Calculated properties

We ran PBEsol on Lu2InSi2 (P4/mbm) (compare: mixture) and found that its PBEsol equilibrium volume is 19.66 Å3/atom and its energy of formation ΔE_f (GGA-PBEsol) is -0.661 eV/atom. We ran PBEsol on bixbyite Al₂O₃ (compare: structure) and found that its PBEsol equilibrium volume is 8.84 Å3/atom and its energy of formation ΔE_f (GGA-PBEsol) is -3.060 eV/atom. In the lab, Al2O3 (R-3c) shows a volume of 8.53 Å³/atom (diffraction). In the lab, Al2O3 (phase not stated) shows a formation enthalpy of -1676 kJ/mol (298.15 K). When tetragonal YC2 (I4/mmm) (compare: mixture) is calculated with PBEsol, the PBEsol equilibrium volume is 13.46 Å3/atom and the energy of formation ΔE_f (GGA-PBEsol) is -0.219 eV/atom. As measured, it has a volume of 13.95 Å³/atom (diffraction) and a formation enthalpy of -26 kcal/mol, or -0.376 eV/atom (298.15 K). When BeAl₄B₂O₁₀ (P2₁/c, no. 14) (compare: mixture) is calculated with PBEsol, the PBEsol equilibrium volume is 7.89 Å3/atom and the energy of formation ΔE_f (GGA-PBEsol) is -2.866 eV/atom. When α-TiO (C2/m) (compare: structure) is calculated with PBEsol, the PBEsol equilibrium volume is 10.44 Å3/atom, the energy of formation ΔE_f (GGA-PBEsol) is -2.646 eV/atom and the maximum local magnetic moment (PBEsol) is 0.00 μ_B. As measured, TiO (C2/m) has a volume of 10.80 Å³/atom (diffraction) and a formation enthalpy of -542.7 kJ/mol (monoclinic, 298 K). When Ta₃In₂C₂ (P3̄m1, no. 164) (compare: mixture) is calculated with PBEsol, the PBEsol equilibrium volume is 15.30 Å3/atom and the energy of formation ΔE_f (GGA-PBEsol) is -0.458 eV/atom. When Y5Cu4Sb3 (P-3m1) (compare: mixture) is calculated with PBEsol, the PBEsol equilibrium volume is 23.09 Å3/atom and the energy of formation ΔE_f (GGA-PBEsol) is -0.680 eV/atom. We ran PBEsol on CaPtSiO₅ (P1̄, no. 2) (compare: mixture) and found that its PBEsol equilibrium volume is 11.48 Å3/atom and its energy of formation ΔE_f (GGA-PBEsol) is -2.104 eV/atom. We ran PBEsol on BiZn2Ta3O12 (P-421m) (compare: mixture) and found that its PBEsol equilibrium volume is 11.80 Å3/atom and its energy of formation ΔE_f (GGA-PBEsol) is -2.169 eV/atom. When La₂N₃H₃ (C2/m, no. 12) (compare: mixture) is calculated with PBEsol, the PBEsol equilibrium volume is 14.16 Å3/atom and the energy of formation ΔE_f (GGA-PBEsol) is -0.904 eV/atom. We ran PBEsol on LiYMg₆ (P4̄3m, no. 215) (compare: mixture) and found that its PBEsol equilibrium volume is 23.56 Å3/atom, its energy of formation ΔE_f (GGA-PBEsol) is -0.013 eV/atom and its maximum local magnetic moment (PBEsol) is 0.00 μ_B. When pyrite-type RhTe₂ (compare: structure) is calculated with PBEsol, the PBEsol equilibrium volume is 22.14 Å3/atom and the energy of formation ΔE_f (GGA-PBEsol) is -0.437 eV/atom. As measured, RhTe2 (Pa-3) has a volume of 22.27 Å³/atom (diffraction). We ran PBEsol on Sr₁₅LaAcHf₁₅O₄₈ (P1, no. 1) (compare: mixture) and found that its PBEsol equilibrium volume is 13.73 Å3/atom and its energy of formation ΔE_f (GGA-PBEsol) is -3.408 eV/atom. We ran PBEsol on RhBe (Pm3̄m, no. 221) (compare: elements) and found that its PBEsol equilibrium volume is 10.43 Å3/atom and its energy of formation ΔE_f (GGA-PBEsol) is -0.613 eV/atom. When Co3CdN (Pm-3m) (compare: elements) is calculated with PBEsol, the PBEsol equilibrium volume is 10.83 Å3/atom, the energy of formation ΔE_f (GGA-PBEsol) is -0.054 eV/atom and the maximum local magnetic moment (PBEsol) is 0.96 μ_B. When it is measured, the volume is 11.34 Å³/atom (diffraction). When Th₂O₃Te (P4/nmm, no. 129) (compare: mixture) is calculated with PBEsol, the PBEsol equilibrium volume is 17.71 Å3/atom and the energy of formation ΔE_f (GGA-PBEsol) is -3.304 eV/atom. We ran PBEsol on Sm3Ru4Ge13 (Pm-3n) (compare: mixture) (remark: 4f levels left out) and found that its PBEsol equilibrium volume is 18.11 Å3/atom and its energy of formation ΔE_f (GGA-PBEsol) is -0.492 eV/atom. Measurements on it find a volume of 18.32 Å³/atom (diffraction). We ran PBEsol on NbPS (Immm) (compare: mixture) and found that its PBEsol equilibrium volume is 15.77 Å3/atom and its energy of formation ΔE_f (GGA-PBEsol) is -0.949 eV/atom. In experiments on NbPS (Immm), the volume is 16.08 Å³/atom (diffraction). We ran PBEsol on AgVF₆ (C2/m, no. 12) (compare: structure) and found that its PBEsol equilibrium volume is 15.90 Å3/atom and its energy of formation ΔE_f (GGA-PBEsol) is -2.320 eV/atom. We ran PBEsol on K₂Ba₅F₁₂ (R3̄m, no. 166) (compare: mixture) and found that its PBEsol equilibrium volume is 19.93 Å3/atom and its energy of formation ΔE_f (GGA-PBEsol) is -3.633 eV/atom. We ran PBEsol on Sc₉Bi₅O₅ (P4/n, no. 85) (compare: mixture) and found that its PBEsol equilibrium volume is 19.12 Å3/atom and its energy of formation ΔE_f (GGA-PBEsol) is -2.002 eV/atom. When HfFeSb (F4̄3m, no. 216) (compare: mixture) is calculated with PBEsol, the PBEsol equilibrium volume is 18.41 Å3/atom, the energy of formation ΔE_f (GGA-PBEsol) is -0.413 eV/atom and the maximum local magnetic moment (PBEsol) is 0.96 μ_B. We ran PBEsol on TaRu₃C (Pm3̄m, no. 221) (compare: mixture) and found that its PBEsol equilibrium volume is 12.87 Å3/atom and its energy of formation ΔE_f (GGA-PBEsol) is -0.098 eV/atom. We ran PBEsol on Ho3Ni6Ge2 (Im-3m) (compare: mixture) (remark: 4f levels left out) and found that its PBEsol equilibrium volume is 14.95 Å3/atom and its energy of formation ΔE_f (GGA-PBEsol) is -0.638 eV/atom.